First-principles data

According to DFT (PBEsol), Al$_4$Hf$_2$C$_5$ [R$\bar{3}$m] has a formation enthalpy of -0.43 eV atom⁻¹.

According to DFT (PBE), NaNbO$_3$ (sodium niobate) [Pm$\bar{3}$m] has a density of 4.324 g/cm^3, an average nearest-neighbor distance of 2.154 Å, a lattice constant a of 3.978 Å and a minimum distance from Nb to any other atom of 1.989 Å. As measured, it has a = 3.93 Å (phase I, cubic perovskite, approximate value). As measured, NaNbO3 (natroniobite) has a density of 4.4 g/cm³ (natural mineral).

At the GFN1-xTB (tight binding) level, ordered Sn$_{0.25}$Ge$_{0.125}$Si$_{0.625}$ [R3m] (+2% biaxial strain in the (100) plane) shows a strain energy per atom of 7.438 meV per atom and a mean in-plane stress (negative in compression) of 2.412 GPa.

At the DFT-LDA level, a 2D form of SnSeTe (+3.6% biaxial strain in its plane) (remark: doubtful) shows a strain energy per atom of 22.86 meV per atom.

At the DFT (PBE) level, Fe4Co3 [R3] (at 2.5 GPa) shows a total magnetic moment per atom of 2.13 μB per atom.

According to GW (G0W0 from PBE), BaSrTi$_2$O$_6$ (BST50) [Pm] has a calculated band gap of 3.57 eV. When Ba0.5Sr0.5TiO3 (alloy, Pm-3m) is measured, the optical gap is 3.96 eV (film).

At the DFT (PBEsol) level, ordered PbS$_{0.5}$Se$_{0.5}$ [P4/nmm] (-1.6% uniaxial strain along [001]) shows an average volume per atom of 26.7 Å³ per atom.

According to DFT (PBEsol), ordered GeTe$_{0.75}$Se$_{0.25}$ [Pm$\bar{3}$m] has a polycrystalline longitudinal sound velocity of 4.327 km s⁻¹, a speed of sound (shear waves, polycrystal) of 2.673 km s⁻¹ and a θ$_D$ from the mean sound velocity of 301.2 K.

At the DFT (PBE) level, TaCo$_3$ [Pm$\bar{3}$m] (on the lattice of FeCo3) shows a D(E) averaged from about 0.2 eV below to about 0.2 eV above E$_F$ of 0.789 states/eV per atom, an average electron speed at the Fermi level of 3.001 10⁵ m/s and a max. atomic spin moment m$_s$ of 0.000 μB.

According to r2SCAN0, KScZr2O6 [Amm2] has a calculated direct band gap of 6.668 eV.

According to DFT-LDA, Fe4Co3Pd [Im-3m] (+3% uniaxial strain along [111]) has a D(E) averaged from about 0.2 eV below to about 0.2 eV above E$_F$ of 1.201 states/eV per atom, a spin polarisation of the electronic states near the Fermi level of -75.16 %, a max. atomic spin moment m$_s$ of 2.643 μB, a strain energy per atom of 9.517 meV per atom and a longitudinal stress in uniaxial tension (+) or compression (−) of 9.022 GPa.

At the DFT-LDA level, CuZn$_3$O$_4$ [C2/m] (-1.5% biaxial strain in the (001) plane) shows a lattice constant a of 9.701 Å, a b of 2.851 Å, a lattice constant c of 5.405 Å, a density of 7.221 g/cm^3, an average nearest-neighbor distance of 2.001 Å and a shortest Cu–neighbor distance in the first coordination shell of 1.964 Å.

At the DFT (PBE) level, ordered MgS$_{0.5}$Se$_{0.5}$ [P$\bar{4}$m2] (+1.2% biaxial strain in the (001) plane) shows a strain energy per atom of 1.002 meV per atom and a mean in-plane stress (negative in compression) of 0.539 GPa.

According to vdW-DF, Nb5Se4 [I4/m] has a D(E) averaged from about 0.2 eV below to about 0.2 eV above E$_F$ of 0.553 states/eV per atom.

At the rigid-ion Morse (force field) level, Ba2SrTi3O9 [Pmm2] (remark: doubtful) shows an average volume per atom of 12.6 Å³ per atom.

At the r2SCAN meta-GGA level, a sheet of WO2 shows an E$_{vac}$ − E$_{CBM}$ of 5.18 eV.

According to SCAN, CrI$_2$ (chromium(II) iodide) [P2$_1$] (remark: doubtful) has a hole effective mass m$_h$* harmonically averaged over directions of 2.105 m_e.

According to MACE-MPA-0 (machine-learned potential), ordered Hf$_{0.8}$Ti$_{0.2}$O$_2$ [C2/m] has a polycrystalline shear modulus in the Voigt-Reuss-Hill approximation of 105.6 GPa, an isotropic Young's modulus in the Voigt–Reuss–Hill (VRH) scheme of 277.3 GPa, a Voigt-Reuss-Hill Poisson ratio ν$_{VRH}$ of 0.313, a polycrystalline longitudinal sound velocity of 6.346 km s⁻¹, a speed of sound (shear waves, polycrystal) of 3.311 km s⁻¹ and a θ$_D$ from the mean sound velocity of 502.1 K.

At the DFT (PBE) level, cubic gallium arsenide (-1.5% biaxial strain in the (110) plane) (remark: without LO-TO splitting) shows a highest phonon wavenumber at q = 0 (without LO–TO splitting) of 263 cm⁻¹. In experiments on unstrained GaAs (F-43m), the highest zone-centre phonon is 267.5 cm⁻¹ (zone-centre TO phonon).

At the DFT (PBEsol) level, MgHg$_2$ZnS$_4$ [P3m1] shows a lattice constant a of 4.025 Å, a lattice constant c of 26.39 Å, a density of 5.554 g/cm^3 and an average nearest-neighbor distance of 2.438 Å.

According to SevenNet-0 (machine-learned potential), ordered Mg$_{0.75}$Cd$_{0.25}$O [P2/m] has a lowest q = 0 optical phonon frequency ν$_{opt}$ (minus sign if imaginary) of 104.2 cm⁻¹.

At the r2SCAN meta-GGA level, Al$_2$InGaO$_6$ [P$\bar{6}$m2] shows an average electron effective mass of 0.31 m_e.

At the optB88-vdW level, a 2D form of PbCl$_2$ (lead chloride) shows a hole effective mass m$_h$* harmonically averaged over directions of 1.987 m_e and an average in-plane Young's modulus Y$_{2D}$ of 15.71 N/m.

According to SevenNet-l3i5 (machine-learned potential), AlBN$_2$ [P3m1] (-3.6% biaxial strain in the (0001) plane) has a strain energy per atom of 38.47 meV per atom and a mean in-plane stress (negative in compression) of -21.75 GPa.